Computed values

Calculations on La2ScAlO6 (R-3) with MACE-MPA-0 (machine-learned potential) yield a Hill-averaged shear modulus GH of 69.46 GPa, an isotropic Young's modulus in the Voigt–Reuss–Hill (VRH) scheme of 183.9 GPa and a maximum zone-centre phonon frequency ω_max of the modelled cell of 677.9 cm⁻¹. With Stillinger-Weber (force field), we obtain for ordered Hg0.5Zn0.5S (P3m1) a Hill-averaged shear modulus GH of 28.08 GPa, an isotropic Young's modulus in the Voigt–Reuss–Hill (VRH) scheme of 76.04 GPa, an elastic tensor component C11 of 130.3 GPa, an elastic tensor component C12 of 67.35 GPa, an elastic tensor component C13 of 63.88 GPa and an elastic tensor component C33 of 130.0 GPa. With PET-OMat-S (machine-learned potential), we obtain for ordered NiSi0.5Ge0.5 (Pmc2_1) a Hill-averaged shear modulus GH of 56.85 GPa, an isotropic Young's modulus in the Voigt–Reuss–Hill (VRH) scheme of 151.2 GPa, a maximum zone-centre phonon frequency ω_max of the modelled cell of 363.5 cm⁻¹, an excess enthalpy over a mechanical mixture of Pnma NiGe and Pnma NiSi of 23.36 meV per atom, a Poisson's ratio (Hill) of 0.329 and a speed of sound (longitudinal, polycrystalline) of 5.639 km s⁻¹. With GFN1-xTB (tight binding), we obtain for ordered In0.5Al0.25Ga0.25P (Cm) a Hill-averaged shear modulus GH of 32.12 GPa, an isotropic Young's modulus in the Voigt–Reuss–Hill (VRH) scheme of 83.77 GPa, an excess enthalpy over a mechanical mixture of Cm InGaP2 and Cm InAlP2 of -17.30 meV per atom, a Poisson's ratio (Hill) of 0.304, a Vickers hardness (empirical model) of 4.851 GPa and a speed of sound (longitudinal, polycrystalline) of 5.389 km s⁻¹. With SevenNet-l3i5 (machine-learned potential), we obtain for ordered Zn0.75Cd0.25O (P-43m) a Hill-averaged shear modulus GH of 30.51 GPa, an isotropic Young's modulus in the Voigt–Reuss–Hill (VRH) scheme of 84.46 GPa, a maximum zone-centre phonon frequency ω_max of the modelled cell of 495.1 cm⁻¹, an excess enthalpy over a mechanical mixture of F-43m ZnO and F-43m CdO of 24.71 meV per atom, a Poisson's ratio (Hill) of 0.384 and a speed of sound (longitudinal, polycrystalline) of 5.315 km s⁻¹. Calculations on Zn5CdTeS2Se3 (Cm) with Stillinger-Weber (force field) yield a Hill-averaged shear modulus GH of 35.01 GPa, an isotropic Young's modulus in the Voigt–Reuss–Hill (VRH) scheme of 91.51 GPa, a maximum zone-centre phonon frequency ω_max of the modelled cell of 425.0 cm⁻¹, an excess enthalpy over a mechanical mixture of Cm CdZn5S3Se3 and Cm CdZn5Te3Se3 of 12.57 meV per atom, a Poisson's ratio (Hill) of 0.307 and a speed of sound (longitudinal, polycrystalline) of 4.966 km s⁻¹. Calculations on ordered In0.5Ga0.5Sb0.5P0.5 (R3m) with GGA-PBE (remark: doubtful) yield a Hill-averaged shear modulus GH of 26.26 GPa, an isotropic Young's modulus in the Voigt–Reuss–Hill (VRH) scheme of 67.26 GPa, an elastic tensor component C11 of 88.73 GPa, an elastic tensor component C12 of 39.34 GPa, an elastic tensor component C13 of 24.74 GPa and an elastic tensor component C33 of 104.4 GPa. With SevenNet-l3i5 (machine-learned potential), we obtain for ordered Sn0.2Si0.3Ge0.5 (R3m) a Hill-averaged shear modulus GH of 27.26 GPa, an isotropic Young's modulus in the Voigt–Reuss–Hill (VRH) scheme of 71.74 GPa, an elastic tensor component C11 of 104.3 GPa, an elastic tensor component C12 of 48.65 GPa, an elastic tensor component C13 of 43.40 GPa and an elastic tensor component C33 of 105.2 GPa. Calculations on Sn2AuAg4In5 (Cm) with PET-MAD-S 1.6 (machine-learned potential) yield a Hill-averaged shear modulus GH of 13.80 GPa, an isotropic Young's modulus in the Voigt–Reuss–Hill (VRH) scheme of 38.00 GPa, a maximum zone-centre phonon frequency ω_max of the modelled cell of 174.1 cm⁻¹, a Poisson's ratio (Hill) of 0.377, a speed of sound (longitudinal, polycrystalline) of 2.807 km s⁻¹ and a S-wave velocity of the polycrystalline material of 1.247 km s⁻¹. Calculations on GeBiSbTe4 (R3m) with LDA yield a Hill-averaged shear modulus GH of 27.83 GPa, an isotropic Young's modulus in the Voigt–Reuss–Hill (VRH) scheme of 68.62 GPa, an elastic tensor component C11 of 87.24 GPa, an elastic tensor component C12 of 21.87 GPa, an elastic tensor component C13 of 29.08 GPa and an elastic tensor component C33 of 56.35 GPa. Calculations on ordered W0.5Mo0.5O2 (Cm) with PET-OMAD-S+D3(BJ) (machine-learned potential) yield a Hill-averaged shear modulus GH of 59.12 GPa, an isotropic Young's modulus in the Voigt–Reuss–Hill (VRH) scheme of 148.8 GPa and a Poisson's ratio (Hill) of 0.258. When SiO2 (P41212) is measured, the shear modulus is 39.1 GPa (α-cristobalite, 298 K, isotropic average), the Young's modulus is 65 GPa (low cristobalite, 296 K), the C11 is 59.4 GPa (single crystal, Brillouin scattering), the C12 is 3.8 GPa (Brillouin scattering), the C13 is -4.4 GPa (single crystal, Brillouin scattering) and the C33 is 42.4 GPa (single crystal, Brillouin scattering). Calculations on α-cristobalite SiO2 (P41212) with r²SCAN yield a Hill-averaged shear modulus GH of 42.46 GPa, an isotropic Young's modulus in the Voigt–Reuss–Hill (VRH) scheme of 64.60 GPa, an elastic tensor component C11 of 57.35 GPa, an elastic tensor component C12 of 4.62 GPa, an elastic tensor component C13 of -9.11 GPa and an elastic tensor component C33 of 46.69 GPa. Calculations on La8O4SeS7 (Pm) with SevenNet-l3i5 (machine-learned potential) yield a Hill-averaged shear modulus GH of 25.11 GPa, an isotropic Young's modulus in the Voigt–Reuss–Hill (VRH) scheme of 65.52 GPa, a maximum zone-centre phonon frequency ω_max of the modelled cell of 424.5 cm⁻¹, an excess enthalpy over a mechanical mixture of Pnma La2OS2 and Pnma La2OSe2 of -1.757 meV per atom, a Poisson's ratio (Hill) of 0.305 and a speed of sound (longitudinal, polycrystalline) of 4.125 km s⁻¹. With PET-OMat-S (machine-learned potential), we obtain for PtTiSi2 (Pmc2_1) a Hill-averaged shear modulus GH of 51.67 GPa and an isotropic Young's modulus in the Voigt–Reuss–Hill (VRH) scheme of 137.7 GPa. Calculations on ordered Mg1.5Zn0.5SnO4 (R-3m) with rigid-ion Morse (force field) yield a Hill-averaged shear modulus GH of 49.19 GPa, an isotropic Young's modulus in the Voigt–Reuss–Hill (VRH) scheme of 133.1 GPa, a maximum zone-centre phonon frequency ω_max of the modelled cell of 833.0 cm⁻¹, an excess enthalpy over a mechanical mixture of Fd-3m Zn2SnO4 and Fd-3m Mg2SnO4 of 0.674 meV per atom, a Poisson's ratio (Hill) of 0.353 and a speed of sound (longitudinal, polycrystalline) of 6.452 km s⁻¹. Calculations on MoB4 (Immm) with PET-OMat-S (machine-learned potential) yield a Hill-averaged shear modulus GH of 221.9 GPa and an isotropic Young's modulus in the Voigt–Reuss–Hill (VRH) scheme of 513.0 GPa.